Simulation summary

- fluorite-type PtSn2: PET-MAD-S 1.6 (machine-learned potential) (remark: without LO-TO splitting) highest phonon wavenumber at q = 0 (without LO–TO splitting) 137 cm^-1
- NiSBr (Pmmn, #59): LDA (VWN) DOS near EF (about ±0.2 eV) 0.562 states/eV per atom
- PbSnO2 (R3m, #160), -3% biaxial strain in the (0001) plane: PET-MAD-S 1.6 (machine-learned potential) mean atomic volume 18 Å3/atom
- Ge2Ga2S5 (P-3m1, #164): PW91 DOS near EF (about ±0.2 eV) 0.094 states/eV per atom
- WMoN (R3m, #160): DFT-r2SCAN DOS near EF (about ±0.2 eV) 0.525 states/eV per atom, Fermi-surface average of vF 3.999 10⁵ m/s
- Ni3Al7 (Im-3m, #229): DFT-PBE (remark: doubtful: it includes the strain energy of another functional's geometry) E_f -0.4 eV/atom
- Sn2Ge3C7 (P3m1): DFT-r2SCAN calculated density 5.822 g/cc, ⟨dNN⟩ 1.808 angstrom, a 3.048 angstrom, lattice parameter c 19.11 angstrom, mean bond length between the C site and its 4 nearest neighbours 1.868 angstrom
- SrPbNb2O6 (P4/mmm, #123): DFT-r2SCAN DOS near EF (about ±0.2 eV) 0.315 states/eV per atom
- Zr2Se3S, atomically thin sheet, -1.5% biaxial strain in its plane: DFT-PBE (remark: doubtful: the gap is so narrow that the bands may be inverted) hole effective mass (harmonic mean over directions) 0.171 m_e
- SrFe2P4O14 (P-1, #2), spins alternating (001) planes: DFT-PBE calculated density 3.365 g/cc, ⟨dNN⟩ 1.625 angstrom
- TaAs (P-6m2), -1.5% biaxial strain in the (0001) plane: DFT-PBE mean atomic volume 17 Å3/atom
- SiSn (Iba2, #45): DFT-PBEsol computed Eg 0.0 eV
- Cd4STe3 (Pmm2, #25), on the lattice of Hg4STe3: SevenNet-l3i5 (machine-learned potential) Voigt–Reuss–Hill shear modulus 13.30 GPa, Young's modulus (Voigt–Reuss–Hill average) 35.30 GPa, νH 0.327, polycrystalline P-wave velocity 3.140 km s⁻¹, isotropic aggregate VS 1.593 km s⁻¹, ΘD (elastic) 163.7 K
- Ni2Ti2N3F3 (R3, #146), +1% biaxial strain in the (0001) plane: DFT-PBE (remark: doubtful: the gap is so narrow that the bands may be inverted) hole effective mass (harmonic mean over directions) 3.143 m_e
- ThPt2Ge2 (P4/nmm), +2% biaxial strain in the (001) plane, other dimensions held: r²SCAN+D3(BJ) DOS near EF (about ±0.2 eV) 0.374 states/eV per atom, strain energy 15.46 meV per atom, half-trace of the in-plane stress tensor (compression negative) 6.231 GPa
- TaNbMo2Ir4Si4 (Pm, #6), -0.8% biaxial strain in the (001) plane: DFT-PBEsol mean atomic volume 14 Å3/atom
- Si2CO6 (C2, #5), +2% uniaxial strain along [010]: DFT-PBE CBM effective mass 0.54 m_e
- CsCl-type rubidium bromide, +1.5% uniaxial strain along [110]: SevenNet-l3i5+D3(BJ) (machine-learned potential) (remark: without LO-TO splitting) highest phonon wavenumber at q = 0 (without LO–TO splitting) 79 cm^-1; vs measured: RbBr (Fm-3m): highest zone-centre phonon = 88 cm⁻¹ (film, far-infrared transmission)
- W2Co3Ag (R-3m, #166): EAM (force field) elastic modulus C44 69.77 GPa, νH 0.341, polycrystalline P-wave velocity 5.041 km s⁻¹, isotropic aggregate VS 2.476 km s⁻¹, ΘD (elastic) 343.7 K
- CsMgF3 (Pm-3m), +2.4% biaxial strain in the (001) plane, other dimensions held: GW (G0W0@PBE) computed direct band gap 10.15 eV
- In2SeS (P3m1), at 1.5 GPa: PET-OMAD-S+D3(BJ) (machine-learned potential) (remark: without LO-TO splitting) highest phonon wavenumber at q = 0 (without LO–TO splitting) 298 cm^-1
- Ir2PtNiSi4 (Pm, #6): rSCAN (remark: doubtful: it includes the strain energy of another functional's geometry) E_f -0.7 eV/atom
- MgAu (Pm-3m), on the lattice of LiAu: DFT-PBEsol (remark: doubtful) Fermi-surface average of vF 13.90 10⁵ m/s
- BaPbNb2O6 (P4mm, #99): MACE-MPA-0 (machine-learned potential) bulk modulus K 156 GPa
- SnTiTe4 (P-3m1, #164), at 3 GPa: r²SCAN+rVV10 DOS near EF (about ±0.2 eV) 0.365 states/eV per atom
- cubic rubidium sulfide: DFT-PBE (remark: without LO-TO splitting) highest phonon wavenumber at q = 0 (without LO–TO splitting) 134 cm^-1
- ZnBi2TiO6 (P4mm, #99): WC computed Eg 1.5 eV
- ZrPtNi2Si4 (Pm, #6): MACE-MPA-0 (machine-learned potential) (remark: doubtful: it relaxed to a cell whose proportions differ from the given one's by over 8%) E_f -0.5 eV/atom
- HfTi2MoN4 (P3m1, #156), at 3 GPa: DFT-PBE mean atomic volume 10 Å3/atom
- HfPtS4 (P2/m, #10): GW (G0W0@PBE) computed direct band gap 1.493 eV
- CdZnSSe (P3m1), -2.4% uniaxial strain along [0001]: DFT-r2SCAN strain energy 4.178 meV per atom, tension-positive uniaxial stress -2.227 GPa
- Cd5HgS5Se (P3m1, #156): DFT-PBEsol a 4.165 angstrom, lattice parameter c 20.36 angstrom, calculated density 5.441 g/cc, ⟨dNN⟩ 2.539 angstrom